Simulation summary

| Formula | Symmetry | Method | Shear modulus [GPa] | Young's modulus [GPa] | expt. |
|---|---|---|---|---|---|
| YFe3RhAs12 | P2/c | r2SCAN | 96 | 231 | - |
| HfTaC2 | R-3m | r2SCAN | 220 | 529 | HfTaC2 (alloy, Fm-3m): Young's modulus = 549 GPa (95.7% dense) |